Computed values

- InGaN2 (space group Pna21): HSE06 calculated bandgap 1.8 eV; vs measured: In0.5Ga0.5N (alloy, wurtzite, P63mc): band gap 1.75 eV (film, 295 K, optical absorption)
- tetragonal NbTi (space group I41/amd): rev-vdW-DF2 (remark: doubtful: it includes the strain energy of another functional's geometry) energy per atom referenced to the Cmmm atomic arrangement 0.119 meV per atom
- Ti2IrPtSi4 (space group Pm): PET-OMat-S (machine-learned potential) heat of formation -0.5 eV/atom
- CdZnSSe (space group P3m1): PET-OMAD-S (machine-learned potential) heat of formation -0.6 eV/atom
- rhombohedral Sn3Si7 (space group R3m): PBEsol cell parameter a 4.077 Å, c-axis lattice parameter 50.12 Å, density ρ 3.817 g/cc, mean nearest-neighbour (NN) spacing 2.456 Å, shortest Sn–X distance (X in the first shell) 2.539 Å, longest Sn bond length in the first coordination shell 2.599 Å
- trigonal Sn3Ge5Si4 (space group P3m1): PET-MAD-S 1.6 (machine-learned potential) heat of formation 0.1 eV/atom
- monoclinic Os2P2NF (space group Pc): PBE electron effective mass m* 1.07 m₀
- hexagonal close-packed Al: r2SCAN elastic tensor component C13 59.23 GPa, elastic tensor component C33 143.5 GPa, elastic tensor component C44 20.41 GPa
- tetragonal YSi2NbO8 (space group I-4m2): PBE (remark: doubtful) electron effective mass m* 2.32 m₀
- Nb6ZnSn (space group Pm-3): PBE calculated bandgap 0.0 eV
- TiMn2 (space group P63/mmc), +3% uniaxial strain along [1-100]: PBEsol volume per atom 12 Å³/atom; vs measured: unstrained TiMn2 (P63/mmc): volume 13.38 Å³/atom (diffraction)
- tetragonal Bi2Co2BaO (space group P4/mmm), (001)-plane biaxial strain: -2.25%: PBEsol magnetic moment per atom 0.5 μB/atom
- Si8CGe7 (space group C2): GFN1-xTB (tight binding) reciprocal of the direction-averaged inverse hole effective mass 0.259 m₀, Voigt–Reuss–Hill shear modulus 44.52 GPa, Hill-averaged Young's modulus 114.4 GPa, νH 0.285, empirically predicted hardness HV 6.723 GPa
- hexagonal MoMnCN (space group P-6m2): PBEsol magnetic moment per atom 0.4 μB/atom
- cubic NbZrBaKO6 (space group F-43m), (001)-plane biaxial strain: -0.8%: LDA electron effective mass m* 0.45 m₀
- monoclinic In4BP5 (space group Cm), (001)-plane biaxial strain: -2%: GFN1-xTB (tight binding) volume per atom 23 Å³/atom
- trigonal PbSiP2 (space group P3m1): r2SCAN+D3(BJ) calculated lowest direct bandgap 1.099 eV
- corundum-type Rh2O3, (0001)-plane biaxial strain: -0.8%: PBE lowest zone-center optical phonon frequency (negative if imaginary) 187.3 cm-1
- TiSiC2 (space group P63mc), on the lattice of TaSiC2: PBE calculated bandgap 1.0 eV
- Sc4Se3Te3 (space group Pm): PBEsol volume per atom 23 Å³/atom
- monoclinic SrBaTe2O6 (space group Pm): LDA electron effective mass m* 1.46 m₀
- HfTiS4 (space group P-3m1), -1% biaxial strain in the (0001) plane: PBE+D3(BJ) lowest zone-center optical phonon frequency (negative if imaginary) 34.03 cm-1
- zinc blende CdSe (space group F-43m), -0.5% [110] uniaxial strain: LDA density ρ 5.846 g/cc, mean nearest-neighbour (NN) spacing 2.603 Å, shortest Se–X distance (X in the first shell) 2.603 Å, longest Se bond length in the first coordination shell 2.604 Å, average lateral strain 0.181 %; vs measured: unstrained CdSe (zincblende, F-43m): density 5.7 g/cm³ (300 K)
- triclinic InSc2YN4 (space group P1): PBE (remark: doubtful: it includes the strain energy of another functional's geometry) heat of formation -1.3 eV/atom